| Crystal | Space group | Case | Theory | ΔHf [eV/atom] | expt. |
|---|---|---|---|---|---|
| NbCo3 | P63mc | - | optB86b-vdW | -0.12 | NbCo3 (phase not stated): formation enthalpy = -14.1 kcal/mol (298 K) |
| LaSbS2Br2 | P21/c | - | PBEsol | -1.33 | - |
| Zn₂Mo₃O₈ | P6₃mc | - | r2SCAN | -1.98 | - |
| Nd₄InSbS₉ | P4₃2₁2 | - | PBE+D3 | -1.61 | - |
| cubic Laves phase HfV₂ | - | - | BLYP | 0.03 | - |
| rocksalt BaSe | Fm3̄m | - | HSE06 | -2.29 | formation enthalpy = -89 kcal/mol (298.15 K) |
| FeSO4 | Pnma | - | r2SCAN+rVV10 | -1.51 | FeSO4 (phase not stated): formation enthalpy = -920 kJ/mol (298 K) |
| K₂EuSiSe₅ | P2₁/c | - | vdW-DF2 | -1.14 | - |
| B2 ScPt | - | based on the r2SCAN crystal structure | RPA | -1.26 | formation enthalpy = -209.6 kJ/mol, or -1.086 eV/atom |
| Heusler Ni2HfAl | Fm-3m | - | r2SCAN+D3 | -0.65 | formation enthalpy = -232.8 kJ/mol (high-temperature direct synthesis calorimetry) |
| BaHo₂ZnO₅ | Pnma | - | r2SCANh | -3.22 | - |
| YGG (Y₃Ga₅O₁₂) | - | - | BLYP | -2.60 | - |